Computed values

monoclinic Ag1 Sc1 Sr1 Te3 (space group C2/m, #12); DFT-r2SCAN; shortest interatomic distance involving Ag 2.815 angstrom
tetragonal Ag1 Ba1 Hf1 Na1 S4 (space group P-42c, #112); LAK (remark: doubtful: it includes the strain energy of another functional's geometry); ΔHf -1.64 eV/atom
hexagonal ZnCN2 (zinc carbodiimide) (space group P6_3/mmc, #194); DFT-PBEsol; ΔHf -0.02 eV/atom
monoclinic Bi3 P1 S3 Te3 (space group Pm, #6); rev-vdW-DF2; mean atomic volume 28.4 A^3/atom
cubic Co1 Ge1 Hf1 Li1 (space group F-43m, #216); WC (remark: without LO-TO splitting); highest phonon wavenumber at q = 0 (without LO–TO splitting) 461 cm-1
cubic Co1 Pt7 (space group Fm-3m, #225), (001) plane strained biaxially by +1%; DFT-PBEsol (remark: doubtful); DOS near EF (about ±0.2 eV) 1.468 states/eV per atom
α-ruthenium triiodide (space group R-3, #148); DFT-HSE06 (remark: doubtful: it includes the strain energy of another functional's geometry); ΔHf -0.26 eV/atom; vs experiment: RuI3 (phase not stated): formation enthalpy -65.7 kJ/mol (298 K)
tetragonal C1 Cr2 La2 Si2 (space group I4/mmm, #139), pressurized to 6 GPa; DFT-HSE06; calculated energy band gap 0.00 eV
monoclinic C3 Ge1 Si7 Sn1 (space group Cm, #8); MGGAC; DOS near EF (about ±0.4 eV) 0.143 states/eV per atom
cubic Co3 O1 Rh1 (space group Pm-3m, #221); DFT-PBEsol; net magnetization 1.12 μB per atom
tetragonal Sc1 Si4 Ti1 Zr4 (space group P4/m, #83); DFT-PBEsol; wavenumber of the lowest-lying optical phonon at the Brillouin zone centre (negative if imaginary) 128.6 cm-1
tetragonal Al8 Eu2 Ge3 Rh2 Si1 (space group I4mm, #107), pressurized to 16 GPa; DFT-PBEsol; length of lattice vector a 5.649 angstrom; unit cell dimension c 15.93 angstrom; density ρ 6.348 g/cc; mean distance to the closest neighbouring atom 2.460 angstrom; shortest Si–X distance (X in the first shell) 2.269 angstrom; longest Si–neighbour distance in the first coordination sphere 2.467 angstrom
Hf3Mn2Ag (space group P4/mmm), at 5 GPa; r2SCAN+rVV10; mean atomic volume 16.3 A^3/atom
monoclinic Hf3 S1 Se3 Te2 (space group Cm, #8), [010] axis strained by -2.25%, remaining dimensions unchanged; rev-vdW-DF2; DOS near EF (about ±0.2 eV) 0.167 states/eV per atom; E_strained − E_unstrained 3.993 meV atom⁻¹; longitudinal stress in uniaxial tension (+) or compression (−) -2.069 GPa
trigonal Ge1 I1 O6 Sc1 (space group P312, #149); MS-B86bl (remark: doubtful: the cell's symmetry or starting geometry may have kept it from a lower structure); ΔHf -1.18 eV/atom
trigonal Mg1 N2 Zr1 (space group P3m1, #156); DFT-HSE06; ΔHf -1.39 eV/atom
orthorhombic Ag2ZnSnS4 (AZTS) (space group Fmm2, #42); WC; calculated energy band gap 0.16 eV
tetragonal Ni2 Pd1 Si6 (space group I4/mmm, #139); DFT (LDA) (remark: doubtful: it includes the strain energy of another functional's geometry); ΔHf -0.37 eV/atom
InAl2C (space group P63/mmc), at 2 GPa; r2SCAN+rVV10; DOS near EF (about ±0.2 eV) 0.118 states/eV per atom
Ga3 In3 Se4 Te2, 2D sheet; rSCAN (remark: doubtful); valence band maximum below the vacuum level 5.78 eV
orthorhombic Bi1 Cu2 F4 S2 Sb1 (space group Amm2, #38); DFT-PBEsol; energy at which optical absorption first reaches 10 per micrometre 2.405 eV; spectral reflectance at 589 nm 27.65 %; 589 nm refractive index 3.214; imaginary part of the refractive index at 589 nm 0.107; 193 nm refractive index 1.982; imaginary part of the refractive index at 193 nm 1.855
monoclinic C24H16S2 (space group P2_1/c, #14), pressurized to 0.5 GPa; r2SCAN+D3(BJ); mean atomic volume 9.2 A^3/atom; vs experiment: C24H16S2 (P21/c) at ambient pressure: volume 10.14 Å³/atom (293 K, diffraction)
monoclinic I6 Se2 Sn5 (space group C2/m, #12), at the lattice parameters of Pb5Se2I6; r2SCAN+rVV10; mean distance to the closest neighbouring atom 3.000 angstrom; average distance from the Sn site to its first coordination shell 2.975 angstrom
hexagonal PuSi2 (plutonium disilicide) (space group P6/mmm, #191); DFT-PBEsol (remark: not the ground state; doubtful); unit cell dimension c 3.756 angstrom; vs experiment: a = 3.884, c = 4.082 Å (β, AlB2 type)